Computed values

SbAlBr6 [No. 12]; PET-OMat-S+D3(BJ) (machine-learned potential); bulk elastic modulus 8 GPa
copper cyanide [No. 183], +2.4% biaxial strain parallel to (11-20), zero out-of-plane strain; TPSS; calculated E_gap 1.4 eV
GaIr3 [No. 225]; LAK (remark: doubtful: it includes the strain energy of another functional's geometry); formation energy from the elements 0.1 eV/atom
HfSc2ZnO6 [No. 187]; DFT (r2SCAN); average volume per atom 12 Å^3/atom
In4ZnPd [No. 123]; LDA+SOC; mean density of states in a window of roughly ±0.2 eV centred on EF 0.357 states/eV per atom
xenon [No. 69]; DD-r2SCANH (remark: doubtful: the result may owe much to the strain of another method's geometry); median of the optical transition energies 14.34 eV
elemental phosphorus [No. 136]; r2SCAN+D3(BJ); average volume per atom 18 Å^3/atom; vs expt.: P (Cmce): volume 19.03 Å³/atom (293 K, diffraction)
InPd5 [No. 65]; DFT (r2SCAN); mean density of states in a window of roughly ±0.2 eV centred on EF 0.845 states/eV per atom
PtZr2S6 [No. 162], +2% biaxial strain parallel to (0001), zero out-of-plane strain; M06-2X; calculated lowest direct bandgap 4.467 eV; median of the optical transition energies 7.778 eV
In2Au3Co [No. 8]; DFT (r2SCAN); net magnetic moment μ 0.3 Bohr magnetons per atom
Co3Ru2Si10 [No. 166], 2.5 GPa; AM05; calculated E_gap 0.0 eV
Ga2MnBa2O6 [No. 166], 5 GPa; DFT-PBEsol; net magnetic moment μ 0.3 Bohr magnetons per atom
CsSbN2 [Fd-3m]; hybrid DFT (HSE06) (remark: doubtful: two programs disagree under PBEsol); average volume per atom 22 Å^3/atom
UGeTe [No. 139]; MACE-MPA-0 (machine-learned potential); average volume per atom 25 Å^3/atom; vs expt.: volume 24.73 Å³/atom (diffraction)
K2CaSe2 [No. 164]; hybrid DFT (HSE06) (remark: doubtful: it includes the strain energy of another functional's geometry); formation energy from the elements -1.5 eV/atom
AgLi3I4 [No. 38]; HLE16; calculated E_gap 4.6 eV
La2Pt3ZnSn4 [P-4m2], +1.5% biaxial strain in the (001) plane; DFT (r2SCAN); strain perpendicular to the (001) plane -1.858 %
Al4Ni2CuIr [No. 166]; DFT (r2SCAN); mean density of states in a window of roughly ±0.2 eV centred on EF 0.288 states/eV per atom; Hill shear modulus 88.52 GPa; Young's modulus E in the Hill approximation 228.3 GPa; elastic modulus C11 323.3 GPa; elastic modulus C12 122.4 GPa; elastic modulus C13 95.28 GPa
TiAl3-type Pt3V, +1.5% equibiaxial strain in (100); OFR2; net magnetic moment μ 0.2 Bohr magnetons per atom; vs expt.: unstrained Pt3V (I4/mmm): saturation moment per atom 0.025 μB (4.2 K, high-field magnetization to 150 kOe)
alpha-tetrathiafulvalene (C6H4S4) [P21/c], +0.5% biaxial strain in the (001) plane; r2SCAN+D3(BJ); average volume per atom 14 Å^3/atom; vs expt.: unstrained C6H4S4 (P21/c): volume 14.38 Å³/atom (290 K, diffraction)
1T-vanadium(IV) selenide, 0.5 GPa; rVV10; ΔV/V0 -1.299 %
RuN3O3Br [No. 186]; DFT-PBEsol (remark: doubtful); harmonic average of the effective mass of holes over crystal directions 2.420 m_e
ordered Cd0.25Zn0.75O [No. 166], -1% equibiaxial strain in (0001); DFT (r2SCAN); median of the optical transition energies 7.773 eV; elastic strain energy 2.234 meV per atom; average in-plane normal stress (+ tensile, − compressive) -3.181 GPa
CaBaNH [No. 186], -1.2% [0001] uniaxial strain; TASK; calculated E_gap 2.8 eV
CoI3 [C2/m]; hybrid DFT (HSE06); calculated lowest direct bandgap 1.677 eV
V3CrP4 [No. 6]; HSEsol; average volume per atom 12 Å^3/atom
Ag2MgGeTe4 [No. 5]; AM05 (remark: doubtful: it includes the strain energy of another functional's geometry); ΔE relative to the I-42m configuration -7.035 meV per atom
SiSSe [Pm]; HSE06+D3; average volume per atom 24 Å^3/atom
ordered Sc0.8Ga0.2N [No. 119]; DFT-PBEsol; harmonic average of the effective mass of holes over crystal directions 1.404 m_e; Hill shear modulus 47.63 GPa; Young's modulus E in the Hill approximation 129.5 GPa; elastic modulus C11 246.8 GPa; elastic modulus C12 77.83 GPa
MgAlInHfO6 [R3]; hybrid DFT (HSE06); average electron effective mass 0.40 m_e
Cu2BeGeS4 [No. 82]; PET-OMat-S+D3(BJ) (machine-learned potential); average volume per atom 17 Å^3/atom
V2Te [No. 12]; PET-OMat-S (machine-learned potential); bulk elastic modulus 93 GPa